Computed values

Formula & Symmetry & Functional & Remark & V/N [Å^3/atom] & expt. \\
\hline
LaAlO3 & P21/m & DFT-PBEsol & - & 13.9 & LaAlO3 (Pm-3m): volume = 11.11 Å³/atom (diffraction) \\
CaCdC4N4S4 & C2 & DFT-PBEsol & - & 19.1 & - \\
Li3Hg2In3Se6S2 & P1 & hybrid DFT (HSE06) & - & 26.2 & - \\
Ba2HgO2Br2 & C2/m & MACE-MPA-0+D3(BJ) (machine-learned potential) & - & 26.5 & - \\
La3Y3P2S4 & Cm & DFT-PBEsol & - & 23.0 & - \\
MgGa2O4 & R3m & DFT-PBEsol & - & 10.3 & - \\
Cu2SiSe3 & Cc & hybrid DFT (HSE06) & - & 21.0 & - \\
SrAg2Te2 & C2/c & hybrid DFT (HSE06) & - & 31.7 & - \\
Ta3WB4 & Cm & MACE-MPA-0 (machine-learned potential) & - & 11.1 & - \\
Sc4RuCo & I422 & DFT-PBEsol & - & 18.6 & - \\
YAgSSe & P21 & hybrid DFT (HSE06) & - & 23.3 & - \\
Y8Ni4Al3Ga & I4/mmm & SevenNet-l3i5 (machine-learned potential) & - & 21.4 & - \\
Sr5N2S2 & C2/m & PET-MAD-S 1.6 (machine-learned potential) & - & 25.3 & - \\
LiRh4ZnGa2 & P4/mmm & PET-OMAD-S (machine-learned potential) & - & 12.9 & - \\
CeY3S6 & P21/m & DFT-PBEsol & - & 22.7 & - \\
Pd3Au2SnAs2 & Cm & DFT (r2SCAN) & doubtful: it relaxed to a cell whose proportions differ from the given one's by over 8% & 18.3 & - \\
Zr2Ti2Si3GeTe4 & Fmm2 & DFT-PBEsol & - & 19.7 & - \\
RbNa5As2 & P3m1 & DFT-PBEsol & - & 28.3 & - \\
NbTi2SiC4 & Pm & MACE-MPA-0 (machine-learned potential) & doubtful: the cells may differ in a second way, such as a distortion that only some of them made, so their differences needn't come from the stated change & 11.6 & - \\
Zr4TiSn3O16 & Pmm2 & hybrid DFT (HSE06) & - & 12.2 & - \\
CuZrF6 & C2/m & DFT-PBEsol & - & 16.0 & - \\
MgCd2Y4Ag & I4mm & DFT (r2SCAN) & - & 25.8 & - \\
Al2BNP2 & Cm & hybrid DFT (HSE06) & - & 13.8 & - \\
Hf2TaGe6 & C222 & DFT (r2SCAN) & - & 17.0 & - \\